Calculated properties

[PBEsol] InScGaB2N5 (#8): mean electron effective mass = 0.48 m_e
[PET-OMat-S (machine-learned potential)] ZrAlN2 (I41/amd): lowest optical phonon at the zone centre (negative if imaginary) = 24.14 cm⁻¹
[PET-OMat-S (machine-learned potential)] YCrF6 (Fm-3m): bulk modulus = 85 GPa
[DD-RSH-CAM] YGa2AlN4 (#82), constrained to the ScGa2AlN4 lattice: calculated band gap = 4.1 eV
[r2SCAN+D4+SOC] K2Na2ThS4 (#12): formation energy = -1.7 eV/atom
[SevenNet-l3i5 (machine-learned potential)] VGeW (#107): bulk modulus = 172 GPa
[r2SCAN-L] Zr3GaC (#221): density of states within about 0.2 eV of the Fermi level = 0.468 states/eV per atom
[BEEF-vdW] BiTe (Fm-3m) (remark: without LO-TO splitting): highest zone-center phonon frequency = 84 cm-1; vs experimental value: BiTe (P-3m1): highest zone-centre phonon = 128 cm⁻¹ (film, Raman at room temperature)
[HSE03] TaCr7 (#139): calculated band gap = 0.0 eV
[HSE06] Al7P4Sb2As (#1) (remark: doubtful: it includes the strain energy of another functional's geometry): energy of mixing from Al7P4Sb3 and Al7P4As3 in the R3 structure = 5.467 meV/atom
[HSE03] Nd2AuZnSi2 (#187), external pressure of 4 GPa (remark: doubtful: the run may have ended in a false, metastable or unconverged electronic or spin state): largest spin moment on one atom = 3.503 μB
[LDA] MgBeZn2S4 (R3m): hole mass (harmonic mean over directions) = 0.513 m_e
[MACE-MPA-0+D3(BJ) (machine-learned potential)] C2BiO3 (#12), (100) in-plane biaxial strain of -0.8% (remark: without LO-TO splitting): highest zone-center phonon frequency = 1753 cm-1
[LDA] Zn3Cd2In2S8 (F222): calculated smallest direct gap = 1.210 eV
[r2SCAN] HgBe4STe4 (#160) (remark: without LO-TO splitting): highest zone-center phonon frequency = 590 cm-1
[DSH] ZnSe (zinc(II) selenide), -3% strain applied along the [111] axis: calculated band gap = 2.7 eV; vs experimental value: unstrained ZnSe (F-43m): band gap = 2.58 eV (298 K)
[r2SCAN] TaAu (P4/mmm): volume = 17 Å³/atom
[GAM] BaSrAgBi (F-43m), at 6 GPa: calculated band gap = 0.0 eV
[PET-OMAD-S (machine-learned potential)] BaLaCd2Zn2 (#164) (remark: without LO-TO splitting): highest zone-center phonon frequency = 139 cm-1
[PBEsol] AgGa2S3I (#8): volume = 24 Å³/atom
[r2SCAN+rVV10] La2OSeF2 (#166): hole mass (harmonic mean over directions) = 1.213 m_e
[LDA] Na2MoBr6 (#148) (remark: doubtful: it includes the strain energy of another functional's geometry): formation energy = -1.2 eV/atom
[r2SCAN] Ti2Pt3 (#139): formation energy = -0.9 eV/atom
[LDA] Sc2Co3Ga (#166), +0.5% strain applied along the [1-100] axis: volume = 13 Å³/atom